compound  space group  case  theory  average volume per atom [Å^3/atom]  measured
Ti2Si  I4/mcm  -  HSE06 hybrid DFT  15  -
MnCoSi  Pnma  -  PET-OMat-S (machine-learned potential)  12  volume 12.27 Å³/atom (diffraction)
Ni2PtCuCo2Si6  Pm, No. 6  superlattice period 1 + 1  r2SCAN meta-GGA  13  -
RuSiTe4  Pca21, No. 29  superlattice period 2 + 2  DFT (PBEsol)  24  -
Ru2ZrSiGe  P4/mmm, No. 123  superlattice period 1 + 1  HSE06 hybrid DFT  16  -
Zr2Fe intermetallic  I4/mmm, No. 139  -  MS-B86bl  18  Zr2Fe (I4/mcm): volume 19.01 Å³/atom (diffraction)
WCo5 intermetallic  Cmmm, No. 65  -  DFT (PBEsol)  11  -
FeCu3Se2S2  P-42m, No. 111  superlattice period 2 + 2  HSE06 hybrid DFT  21  -